DFT results

Calculations on KBiSSe (R3m) (R3m order with 33% unlike pairs) with HSE06 yield a volume of 29 Å^3/atom. Calculations on Li2BaSiO4 (I-42m) (-1% biaxial strain in the (100) plane) with r2SCAN yield a volume of 12 Å^3/atom. Experimentally, unstrained Li2BaSiO4 (P63cm) has a volume of 12.55 Å³/atom (298 K, diffraction).